1. Mg2CuGaSe4 (I-42m): HSE calculated band gap Eg 2.22 eV
2. ordered NaBr0.75I0.25 (Pm-3m, no. 221): r²SCAN heat of formation -1.80 eV/atom
3. AgAl5 (Pmmm, no. 47): MACE-MPA-0 (machine-learned potential) (remark: without LO-TO splitting) ω_max(Γ) 254 cm^-1
4. ZnSe (P3m1, no. 156), +2% biaxial strain in the (0001) plane: r²SCAN unit cell dimension a 4.083 Å, cell parameter along the c axis 25.92 Å, density ρ 5.125 g/cm3, nearest-neighbor distance averaged over all atoms 2.460 Å, min. Se–1NN distance 2.457 Å, longest center-to-vertex distance in the Se coordination polyhedron 2.484 Å [observed: unstrained ZnSe (F-43m): density = 5.26 g/cm³ (theoretical density)]
5. CuNiO2 (C2/m, no. 12), +1% biaxial strain in the (001) plane: r²SCAN (remark: doubtful) longest center-to-vertex distance in the Cu coordination polyhedron 1.970 Å, relative change in the (001) interplanar spacing -0.847 %
6. WPt4 (I4/m, no. 87): optB86b-vdW N(E) within ~0.4 eV of EF 0.841 states/eV per atom
7. Ga5AlAs4Bi2 (P3m1): WC (remark: doubtful: it includes the strain energy of another functional's geometry) heat of formation -0.14 eV/atom
8. Ca2Pd4SiGeSb2 (Amm2, no. 38): r²SCAN N(E) within ~0.2 eV of EF 0.416 states/eV per atom, Voigt–Reuss–Hill shear modulus 24.73 GPa, E_Hill 68.03 GPa, VRH Poisson's ratio 0.375, longitudinal wave velocity of the polycrystalline aggregate 4.225 km s⁻¹, transverse acoustic velocity vT in polycrystalline form 1.888 km s⁻¹
9. CaMg2S3 (P-3m1, no. 164): mBJ electron band mass 0.59 m_0
10. MoNi (Pmma, no. 51), on the lattice of MoRh: r²SCAN nearest-neighbor distance averaged over all atoms 2.684 Å, avg. NN distance at the Ni site (12 neighbors) 2.733 Å
11. CsLiHgSe2 (I-4m2, no. 119): GGA-PBEsol Debye temperature from elastic wave velocities 170.4 K
12. Hf2ZrTeS4Se (Cm, no. 8): HSE06+D3(BJ) calculated band gap Eg 0.48 eV
13. Hf3Cu2 (I4/mmm), at 4 GPa: HSE volume per atom 17.6 Å³ per atom
14. LaAgF4 (P4/mmm, no. 123): GGA-PBEsol compression modulus 75 GPa
15. MgCd2Hg2Se5 (I-4m2, no. 119): r²SCAN calculated smallest valence-to-conduction band gap at the same k-point 0.510 eV
16. Sc3SiSe2 (Immm, no. 71): r²SCAN N(E) within ~0.4 eV of EF 0.347 states/eV per atom
17. ZnIn2S2Se2 (P1, no. 1), at 6 GPa: r²SCAN volume per atom 22.9 Å³ per atom
18. HfO2 (Pca21), -1% uniaxial strain along [010]: GGA-PBEsol volume per atom 10.8 Å³ per atom [observed: unstrained HfO2 (P21/c): volume = 11.53 Å³/atom (diffraction)]
19. Cs2CaCd2S4 (C2/m, no. 12), -2.4% uniaxial strain along [100]: MACE-MPA-0 (machine-learned potential) volume per atom 29.9 Å³ per atom
20. WAs2 (C2/m, no. 12), -1.2% biaxial strain in the (010) plane: PET-OMat-S (machine-learned potential) volume per atom 17.1 Å³ per atom
21. AlVO4 (F-43m), +2% biaxial strain in the (001) plane: BLYP+U volume per atom 22.0 Å³ per atom
22. ordered Hg0.6Zn0.4Te (Imm2, no. 44): r2SCAN+D4 heat of formation -0.32 eV/atom
23. Mg6TaNbN6 (Amm2, no. 38): LDA+SOC maximum phonon frequency at Γ (simulation cell) 855.4 cm^-1, alloy formation enthalpy from the Cmcm parent compounds Mg3TaN3 and Mg3NbN3 0.057 meV/atom
24. KRbCdSnCl6 (R3, no. 146): TASK mh* (harmonic average over directions) 0.897 m_0
25. SrPt2GeAl (I-4m2, no. 119): HSE03 C33 129.9 GPa, C44 38.83 GPa, VRH Poisson's ratio 0.368, longitudinal wave velocity of the polycrystalline aggregate 3.720 km s⁻¹, transverse acoustic velocity vT in polycrystalline form 1.701 km s⁻¹, Debye temperature from elastic wave velocities 210.1 K
26. Mg6Si2N (Fm-3m, no. 225): PET-OMAD-S (machine-learned potential) lowest zone-center optical phonon frequency (negative if imaginary) 36.88 cm^-1
27. InAl2BN4 (P-42m, no. 111), +1% biaxial strain in the (001) plane: CHGNet 0.3.0 (machine-learned potential) strain energy per atom 1.327 meV/atom, avg. in-plane stress (+ = tension) 2.090 GPa
28. AgGeP (R3m, no. 160), on the lattice of AgSiP: HSE calculated band gap Eg 1.02 eV
29. Ir2InSn (P4/mmm): GGA-PBEsol (remark: doubtful) Fermi-surface average of vF 8.673 10⁵ m/s
30. In2Au3P5 (R3m): GGA-PBEsol heat of formation 0.12 eV/atom
31. Ni4Ga4SiGe (C2/m, no. 12): SevenNet-0 (machine-learned potential) volume per atom 13.8 Å³ per atom
32. Ag2GaAlO4 (I-4, no. 82): PET-OMat-S+D3(BJ) (machine-learned potential) (remark: doubtful: the cell is unstable against strain in DFT) Voigt–Reuss–Hill shear modulus 25.86 GPa, E_Hill 71.97 GPa, C11 154.7 GPa, C12 103.2 GPa, C13 97.72 GPa, C33 112.6 GPa